First-principles data

zirconium titanate [P$\bar{4}$m2] by r²SCAN -> ΔH$_{f}$ -3.45 eV atom⁻¹ [lab value: ZrTiO4 (Pbcn): formation enthalpy -2024.1 kJ/mol (298 K)]
tetragonal tin monoxide by DFT-LDA -> volume per atom 16.3 Å³/atom [lab value: volume 17.48 Å³/atom (diffraction)]